First-principles data

Within HISS, monoclinic CrCuBaTe3(0 1 0) (P2_1/m, #11) (film thickness 4.2 Å) is found to have an electron affinity of 4.86 eV.
Within r2SCAN+D3(BJ)+SOC, cubic PdFr2Br6(1 1 1) (Fm-3m, #225) (film thickness 12.4 Å) is found to have an electron affinity of 5.04 eV.
Within HSE06, hexagonal KRb2As(11-20) (P6_3/mmc, #194) (film thickness 14.6 Å) is found to have an electron affinity of 2.36 eV.
Within HISS, hexagonal Y2O3(10-11) (P-3m1, #164) (film thickness 16.6 Å) is found to have an electron affinity of 0.99 eV. In the lab, Y2O3 (Ia-3) shows an electron affinity of 1.84 eV.
A two-dimensional crystal of monoclinic BiSeI (P2_1/m, #11) (3-layer-thick film) was studied in rVV10, where its electron affinity equals 4.89 eV. As measured, BiSeI (Pnma) has an electron affinity of 4.1 eV (film, UPS ionisation energy minus the measured optical gap).
Within HSE06+D3, a two-dimensional crystal of triclinic InLiI4O12 (P-1, #2) (2-layer-thick film) is found to have an electron affinity of 3.06 eV.
tetragonal TlNa2PO4(1 0 0) (I-42m, #121) (film thickness 14.1 Å) was studied in PBEsol, where its electron affinity equals 3.28 eV.
triclinic InCsBr3(0 1 0) (P-1, #2) (film thickness 7.5 Å) was studied in LDA, where its electron affinity equals 3.13 eV.
Within vdW-DF-cx, a two-dimensional crystal of triclinic PtTeCl2 (P-1, #2) (4-layer-thick film) is found to have an electron affinity of 5.65 eV.
orthorhombic Sn2Pt2NbSc(1 0 0) (Pmn2_1, #31) (film thickness 8.8 Å) was studied in HSEsol, where its electron affinity equals 4.13 eV.
rhombohedral BiCa2Sb(11-20) (R3m, #160) (film thickness 4.9 Å) was studied in LDA, where its electron affinity equals 3.90 eV.
Within HSE06, monoclinic AlGa2NAs2(0 1 0) (Cm, #8) (film thickness 3.7 Å) is found to have an electron affinity of 3.22 eV.
trigonal ordered Ga0.5Al0.5P0.75As0.25(11-20) (P3m1, #156) (film thickness 5.8 Å) was studied in LDA, where its electron affinity equals 4.76 eV.
monoclinic Zn2HgSSe2(0 1 0) (Cm, #8) (film thickness 8.0 Å) was studied in SCAN+rVV10, where its electron affinity equals 4.24 eV.
cubic MoO2(1 1 0) (Fm-3m, #225) (film thickness 8.7 Å) was studied in r2SCAN+D3(BJ)-ATM, where its electron affinity equals 3.39 eV.
orthorhombic Ga2STe2(1 0 0) (Imm2, #44) (film thickness 6.2 Å) was studied in HSE06, where its electron affinity equals 3.78 eV.
monoclinic GaCaLiN2(0 1 0) (P2_1/c, #14) (film thickness 3.4 Å) was studied in PBEsol, where its electron affinity equals 2.69 eV.
Within SG4, a (11-20) film of HgAsP (about 9 Å thick (on the ordered crystal's own axes)) is found to have an electron affinity of 4.32 eV.
monoclinic ordered In0.4Al0.6P0.8Sb0.2(0 1 0) (Cm, #8) (film thickness 6.1 Å) was studied in PBEsol, where its electron affinity equals 4.98 eV.
Within WC, monoclinic ordered PbSe0.5Te0.5(1 1 0) (P2/m, #10) (film thickness 3.8 Å) is found to have an electron affinity of 3.68 eV.
Within PBEsol, an As atom occupying a P lattice site in a sheet of AlNaP2Se6 (with 25% arsenic) is found to have an electron affinity of 4.17 eV.
Within PBE0@PBE, a two-dimensional crystal of Sn5GeS6 (remark: doubtful) is found to have an electron affinity of 2.53 eV.
A two-dimensional crystal of monoclinic ordered In0.25Ga0.75Te0.5Se0.5 (Cm, #8) (1L) was studied in r²SCAN (remark: doubtful), where its electron affinity equals 4.32 eV.
A two-dimensional crystal of monoclinic Pt2ZrSe5Te (Cm, #8) (3-layer-thick film) was studied in rVV10 (remark: doubtful), where its electron affinity equals 4.70 eV.
Within vdW-DF-cx, a neutral missing S atom in a sheet of WSTe (calculated in a cell of 36 atoms) is found to have an electron affinity of 4.00 eV.
Within HISS, tetragonal CuScOS(1 0 1) (P4/nmm, #129) (film thickness 16.5 Å) is found to have an electron affinity of 2.72 eV.
A neutral S-on-Se antisite in a sheet of Sn3S4Se2 (36-atom cell) was studied in r2SCAN+D3(BJ) (remark: doubtful), where its electron affinity equals 5.12 eV.
Within GAM, monoclinic VCoS3(1 0 0) (P2_1/m, #11) (film thickness 11.6 Å) is found to have an electron affinity of 5.59 eV.
Within HSE06, a P atom occupying a Se lattice site (site 3 of 4) in a sheet of PtVSe4 (with 12.5% phosphorus) is found to have an electron affinity of 4.65 eV.
Within LDA, the (001) surface of CaCO3 (P-1) (6.2 Å film) is found to have an electron affinity of 1.35 eV.
monoclinic ordered Sc2S2.5Se0.5(0 1 0) (C2/m, #12) (film thickness 7.4 Å) was studied in rev-vdW-DF2, where its electron affinity equals 4.83 eV.
monoclinic IrYO4(0 0 1) (P2_1/c, #14) (film thickness 7.2 Å) was studied in SCAN+rVV10, where its electron affinity equals 4.93 eV.